compound, space group, functional, result, observed
Ti2TaNbSe8, C2/m, SevenNet-0 (machine-learned potential), isotropic shear modulus μ (Hill approximation) 34.38 GPa; Young's modulus (Voigt–Reuss–Hill average) 83.50 GPa, -
rutile-type CaBr2, P42/mnm, DFT-r2SCAN, melting temperature 944.4 K, melting point 1015 K (CRC Handbook value)